* Ta8CuAu3 (P4/mmm): r²SCAN enthalpy of formation 0.1 eV/atom
* Ni3GeB (Im-3): r²SCAN enthalpy of formation -0.1 eV/atom
* Rh₅FeSm₂B₂ (P4/mbm): r²SCAN enthalpy of formation -0.6 eV/atom
* Sn₈Ru₁₆Ta₆Ti₂Sr₄K (I4/mmm): r²SCAN+rVV10 enthalpy of formation -0.5 eV/atom
* MnCaO₃ (Pnma): HSE06 enthalpy of formation -2.3 eV/atom [measured: formation enthalpy -1238 kJ/mol (powder)]
* GaMn₃C (Cmcm): r²SCAN enthalpy of formation -0.2 eV/atom
* MoPb₁₂KS₁₄ (P1): r²SCAN+rVV10 enthalpy of formation -0.7 eV/atom
* 2H-Ag: r²SCAN+rVV10 enthalpy of formation 0.0 eV/atom
* GaZr₄Sc₂C₄Br (P6₃/mmc): r²SCAN enthalpy of formation -1.0 eV/atom
* TiGe₂F₈ (P2₁/c): r²SCAN+rVV10 enthalpy of formation -2.9 eV/atom
* Sm₁₈Si₄As₁₇ (R-3m): r²SCAN enthalpy of formation -1.6 eV/atom
* VTa₂B₆ (P6/mmm): PBEsol enthalpy of formation -0.7 eV/atom